DFT results

C54-TiSi<sub>2</sub>(111) surface step SiH<sub>4</sub>(a) → SiH<sub>3</sub>(a) + H(a) (Si-terminated, 4.4 CH<sub>3</sub>CH(CH<sub>3</sub>)O/nm² preadsorbed), periodic surface cell of 1.36 square nanometres / r2SCAN+rVV10//rev-vdW-DF2 (remark: the same calculation in rev-vdW-DF2 missed its lab check on clean surfaces' barriers; the surface itself rearranges; an adsorbed state may be short-lived; the layer has a lower arrangement that the search missed; counts from the reactant's rearranged layer; the top may be too high, as its layer is in a higher form than the reactant's; the search may have missed a lower arrangement of the layer) / reverse activation barrier from the separately adsorbed products: 0.74 eV
O interstitial in an amorphous In-Ga mixed oxide (In:Ga = 3:1 by moles of metal), mean over 3 sites with 3 In around the defect's anion, Fermi level at the conduction band minimum, against ½O2 / DFT-HSE06 (remark: a learned potential made the glass; not checked against measurements, and a related check on crystals missed) / formation energy (charge -2): -0.31 eV
LaAuAl3 (I4mm) / DFT-r2SCAN / lattice constant a: 4.372 Å / lattice constant c: 10.910 Å [observed: a = 4.366 Å (295 K)]
amorphous indium gallium zinc oxide with an atomic ratio of In:Ga:Zn = 1:3:2, O atom (bonded to 1 In, 1 Ga and 1 Zn at 1.88 to 2.10 Å), pristine, quenched model 2 / LAK on r2SCAN geometries (remark: such values missed their lab check; a learned potential made the glass) / quadrupole coupling C_Q of ¹⁷O: 4.83 MHz
zinc-blende GaP (F-43m), interstitial O, neutral / DFT-HSE06 (remark: rough, as an atom is too loosely held to be harmonic) / stretching force constant between O and P (the nearest P): 32.4 eV/Å² / stretching force constant between O and Ga (the nearest Ga): 15.1 eV/Å² / stretching force constant between O and Ga (the 2nd nearest Ga): 0.7 eV/Å² / stretching force constant between O and P (the 2nd nearest P): 2.0 eV/Å² / stretching force constant between O and P (the 3rd nearest P): 1.7 eV/Å²
amorphous SiO2 with 4.1 OH per nm², reaction [C4H7O2]* + HfCp(NMe2)3 → NMe2* + [C4H7O2]Hf(C5H5)(NMe2)2 (HfCp(NMe2)3 = (cyclopentadienyl)tris(dimethylamido)hafnium) at a full inhibitor layer of butanoic acid (bound by nPrCOOH + OH* → C4H7O2* + H2O; 3.4 per nm²), less one molecule per cell,, 1.45 nm² cell / r2SCAN+rVV10 (remark: an unconfirmed saddle; one patch of a glass that a learned potential made; the slab has a lower form) / Bader charge of the reacting Si atom at the transition state: 3.31 e / Bader charge of the reacting O atom at the transition state: -1.42 e / Bader charge of the reacting Hf atom at the transition state: 2.36 e / Bader charge of the reacting N atom at the transition state: -1.24 e
CuAu-I ordered GaInAs<sub>2</sub> (No. 115), substitutional iridium on the gallium site, spin-polarized, total moment 1 μB at charge state +1 and 2 μB at charge state 0 / DD-r2SCAN (remark: the spin is unsure; such barriers missed their lab check, and real ones can be far lower) / classical capture barrier from the configuration-coordinate curves (electron capture at charge +1): 0.01 eV / Marcus capture barrier (electron capture at charge +1): 0.01 eV / Marcus capture barrier (hole capture at charge 0): 0.15 eV
Ir(O)H<sub>2</sub>⁻ + O dissociation channel of electron attachment to an isolated IrO<sub>2</sub>H<sub>2</sub> molecule / CCSD(T)//ωB97X-D3(BJ) (remark: not checked against measurements; some of this molecule's thresholds have a large triples correction) / thermochemical threshold energy at 0 K: 2.60 eV
an interstitial O2 molecule in amorphous InGaZnO4 (cooled at 270 K/ps), at a site beside a void where it rests at charge 0 as a triplet O2 molecule, with O bonded to no metal, and O bonded to In at 2.59 Å, Fermi level at the conduction band minimum, against O2 gas / HSE06 (relaxed in HSE06) (remark: a learned potential made the glass; not checked against measurements, and a related check on crystals missed; without dispersion; one site in one model) / formation energy (charge 0): 0.67 eV / formation energy (charge -1): -0.39 eV / formation energy (charge -2): -0.52 eV
clean (100) surface of TiN, MoO2Cl2 adsorbed on a full inhibitor layer of bis(dimethylamino)dimethylsilane (bound by SiMe2(NMe2)2 → SiC4H12N* + C2H6N*; 1.1 per nm²), 1.78 nm² periodic slab model / transition-state theory on r2SCAN+rVV10 (remark: not checked against measurements; with estimated vibrations) / Arrhenius activation energy of molecular desorption (400 °C): 4.01 eV / log10 of the prefactor of molecular desorption in s⁻¹ (400 °C): 19.1 / log10 of the rate constant of molecular desorption in s⁻¹ (250 °C): -19.6 / log10 of the rate constant of molecular desorption in s⁻¹ (400 °C): -10.9 / log10 of the rate constant of molecular desorption in s⁻¹ (550 °C): -5.5
amorphous WO<sub>3</sub> slab with a surface OH density of 4.1 per nm², modeling the native oxide on tungsten, reaction [C4H9O3P]H* + MoCl5 → [C4H9O3P]MoCl4* + HCl at a full inhibitor layer of butylphosphonic acid (bound by BuPO3H2 + OH* → PC4H10O3* + H2O; 1.4 per nm²), less one molecule per cell,, 1.46 nm² periodic slab model / r2SCAN+rVV10 (remark: not checked against measurements; from a constrained structure, not a true saddle; one patch of a glass that a learned potential made; the true top may be higher) / transition-state energy (relative to the separated reactants): -0.39 eV / activation barrier (from the adsorbed state): 0.63 eV
polar orthorhombic (Pca21) HfO2 with Ce on 6.25% of the cation sites, (111) film at +2% biaxial strain, one quasi-random Hf30Ce2O64 cell, uniform polarization reversal through the tetragonal structure / r2SCAN+rVV10 (remark: not checked against measurements) / switching barrier: 54.6 meV per formula unit / energy of the reversed state relative to the start, with the dopants left in place: -2.4 meV per formula unit / spontaneous polarization (half the charge switched along c): 46.2 μC/cm² / spontaneous polarization (normal to the film): 26.3 μC/cm²
dissociative electron capture by gaseous HfHF<sub>2</sub> to give HfHF + F⁻ / CCSD(T)//ωB97X-D3(BJ) (remark: not checked against measurements) / thermochemical threshold energy at 0 K: 3.62 eV
aqueous conversion of [Cu(C3H4N2)(H2O)2]⁺ (distorted T-shaped, singlet, ligand bound by 1 ring N, protonated at ring N) to [Cu(C3H4N2)(H2O)3]⁺ (tetrahedral, singlet, ligand bound by 1 ring N, protonated at ring N), balanced by liquid water; ligand, in any protonation state: imidazole / r2SCAN-D4/SMD//B3LYP-D4 with no outer waters (remark: not checked against measurements) / standard Gibbs energy change at 25 °C: 6.4 kJ/mol
reaction Al(N(CH3)2)3* → Al(N(CH3)2)2* + N(CH3)2* on Al-terminated RuAl(100) / harmonic transition-state theory on optB88-vdW//rev-vdW-DF2 (remark: the same calculation in rev-vdW-DF2 missed its lab check on barriers) / log10 of the forward rate constant in s⁻¹ (200 °C): 5.2 / log10 of the forward rate constant in s⁻¹ (300 °C): 6.6 / log10 of the forward rate constant in s⁻¹ (400 °C): 7.6 / log10 of the backward rate constant in s⁻¹ (300 °C, per site at unit coverages): 9.6 / log10 of the reaction probability per collision from the gas (300 °C): 0.0
m-hafnia, phosphorus interstitial / DFT-HSE06 (remark: a lower state may be missing; an unsure finite-size correction; the host's gap may be too narrow; this method missed its lab check) / transition level above valence band (+5/+3): 1.78 eV / transition level below conduction band (+5/+3): 3.91 eV